Calculated properties

The (100) surface of CoNiSi4 in Pmmn (7.6 Å film) was studied in DFT (PBE), where its density of electronic states g(E) within roughly 0.2 eV on either side of the Fermi level equals 0.421 states/eV per atom.
the (010) FeCoB surface in Pbcm, No. 57 (7.5 Å slab) was studied in DFT (PBE), where its specific surface energy equals 3.1 J/m2.
Within AM05, neutral H<sub>i</sub> in Hf<sub>6</sub>O in P-31c, No. 163 (42-atom host supercell) is found to have a density of electronic states g(E) within roughly 0.4 eV on either side of the Fermi level of 0.606 states/eV per atom.
Neutral V<sub>Sr</sub> in SrTiO<sub>3</sub> in Amm2, No. 38 (30-atom supercell, elemental reference states) was studied in DFT (PBE), where its formation enthalpy equals 8.4 eV.
Within DFT (PBE), a slab model of the (110) surface of Cu (thickness ~10 Å, Ni replacing the outermost Cu atoms) is found to have a magnetization M of 0.1 μB per atom.
the (010) MnP-type PdSn surface (4.0 Å slab) was studied in DFT (PBE), where its mean nearest-neighbour distance equals 2.718 Å, its extent of the slab's atomic coordinates along the surface normal equals 3.088 Å and its shortest interatomic contact equals 2.718 Å.
The (010) surface of In2AlP2Sb in Imm2 (4.3 Å film) was studied in DFT (PBE), where its specific surface energy equals 0.4 J/m2.
Within PBE+D3, a sheet of Bi2Te2S in R-3m (2 layers) is found to have an ionization energy of 5.1 eV.
Within DFT (PBE), the (100) Ca<sub>3</sub>Hg<sub>2</sub> surface in P4/mbm, No. 127 (12.6 Å slab) (remark: doubtful: it includes the strain energy of another functional's geometry) is found to have a specific surface energy of 0.7 J/m2.
Within DFT (PBE), NbP in I4<sub>1</sub>md, No. 109 is found to have a volume of 16 A^3/atom.
Cd<sub>2</sub>InSbS<sub>4</sub>Br<sub>2</sub> in Cm, No. 8 was studied in DFT (PBE), where its mean bond length at the Sb site for 5-fold coordination equals 2.737 Å and its mean bond length at the In site for 5-fold coordination equals 2.671 Å.
Within MACE-MPA-0 (machine-learned potential), Lu2Si2O7 in C2/m is found to have a bulk modulus of 154 GPa.
the (111) δ′-LiAl<sub>3</sub> surface in Pm-3m, No. 221 (20.9 Å slab) was studied in DFT (r2SCAN), where its specific surface energy equals 0.9 J/m2.
the (111) NiSi<sub>2</sub> surface in Fm-3m, No. 225 (6.2 Å slab) was studied in PET-MAD-S 1.6 (machine-learned potential), where its specific surface energy equals 1.3 J/m2.
Ga<sub>Si</sub> (site 2 of 2) in MgZnSi<sub>2</sub>O<sub>6</sub> in R3, No. 146 (doped with 25% gallium) was studied in PW91, where its calculated widest band gap in the vicinity of the Fermi level equals 3.844 eV and its calculated HOMO-LUMO gap equals 0.000 eV.
In the lab, undoped GaSb (zincblende, F-43m) shows a band gap of 0.7 eV (300 K). Sn<sub>Sb</sub> in zincblende GaSb in F-43m, No. 216 (1 out of 16) was studied in r2SCAN+D3(BJ)-ATM, where its calculated widest band gap in the vicinity of the Fermi level equals 0.482 eV and its calculated HOMO-LUMO gap equals 0.000 eV.
Within DFT (LDA), the (010) TiTaCoAl<sub>3</sub> surface in Amm2, No. 38 (7.3 Å slab) is found to have a density of electronic states g(E) within roughly 0.2 eV on either side of the Fermi level of 0.726 states/eV per atom.
Within PBE+D3(BJ), Bi<sub>Te</sub> (site 4 of 5) in In<sub>2</sub>Sb<sub>2</sub>SeTe<sub>5</sub> in Cm, No. 8 (doped with 20% bismuth) is found to have an a-axis lattice constant of 19.01 Å, a unit-cell edge length b of 4.233 Å, a c lattice constant of 7.558 Å, a doped-site bond distance d<sub>avg</sub>, averaged over the 3 nearest neighbours of 3.104 Å and a ΔV/V (per-atom volumes) of 0.573 %.
In experiments on ZrO2 (P21/c), the band gap is 5.3 eV. monoclinic ZrO<sub>2</sub> in P2<sub>1</sub>/c, No. 14 was studied in DFT (PBE), where its calculated E<sub>gap</sub> equals 3.7 eV.
Within PET-MAD-S 1.6 (machine-learned potential), the (11-20) In<sub>3</sub>Al<sub>2</sub>As<sub>2</sub>Sb<sub>3</sub> surface in R3m, No. 160 (4.4 Å slab) is found to have a specific surface energy of 0.4 J/m2.
Within DFT (r2SCAN), H<sub>O</sub> in calcite-type CrBO<sub>3</sub> (1 out of 24) is found to have a calculated widest band gap in the vicinity of the Fermi level of 1.236 eV and a calculated HOMO-LUMO gap of 0.226 eV.
Within PET-MAD-S 1.6+D3(BJ) (machine-learned potential), HfTiBr<sub>6</sub>Cl<sub>2</sub> in P2, No. 3 is found to have a bulk modulus of 13 GPa.
Within DFT (LDA), a 2D sheet of 1T-TiTe<sub>2</sub> (1-layer) is found to have an E<sub>form</sub> of -0.6 eV per atom.
A neutral C interstitial in 3R-CaSi2 in R-3m (under -1.2% of biaxial strain in the (0001) plane, 48-atom cell) was studied in DFT (r2SCAN), where its density of electronic states g(E) within roughly 0.4 eV on either side of the Fermi level equals 0.152 states/eV per atom.
As measured, SiO2 (phase not stated) has a mean surface energy of 0.287 J/m² (surface free energy in vacuo). The (110) surface of orthorhombic tridymite (SiO<sub>2</sub>) in C222<sub>1</sub>, No. 20 (4.4 Å slab) was studied in BKS (force field), where its specific surface energy equals 1.4 J/m2.
Within vdW-DF-C09, the (100) surface of SnPb3Se2Te2 in C2/m (7.2 Å film) is found to have an ionization energy of 4.0 eV.
A sheet of LuVAs2Cl2 in Pm (2 layers) was studied in PBE+D3(BJ) (remark: doubtful), where its ionization energy equals 5.4 eV.
When bulk Rb2SnCl6 (Fm-3m) is measured, the optical gap is 4.42 eV (powder, diffuse reflectance). the (111) vacancy-ordered double perovskite Rb<sub>2</sub>SnCl<sub>6</sub> surface (17.5 Å slab) was studied in PBE0@PBE, where its calculated E<sub>gap</sub> equals 4.8 eV.
Within PBE+D3(BJ), a sheet of SnGeBi4Te8 in Cm (1 layer) (remark: doubtful) is found to have an ionization energy of 5.1 eV.
A 2D sheet of TaV<sub>2</sub>S<sub>6</sub> was studied in DFT (PBEsol), where its mean nearest-neighbour distance equals 2.358 Å, its out-of-plane distance between the outermost atoms equals 3.007 Å, its a-axis lattice constant equals 5.519 Å, its mean bond length at the Ta site for 6-fold coordination equals 2.433 Å and its mean bond length at the V site for 6-fold coordination equals 2.349 Å.
the (010) β-LiAsSe<sub>2</sub> surface (13.5 Å slab) was studied in DFT (PBEsol), where its specific surface energy equals 0.2 J/m2.
Within DFT (PBEsol), the (11-20) surface of Al4P3As in R3m (9.8 Å film) is found to have a mean nearest-neighbour distance of 2.355 Å, an extent of the slab's atomic coordinates along the surface normal of 8.515 Å and a shortest interatomic contact of 2.318 Å.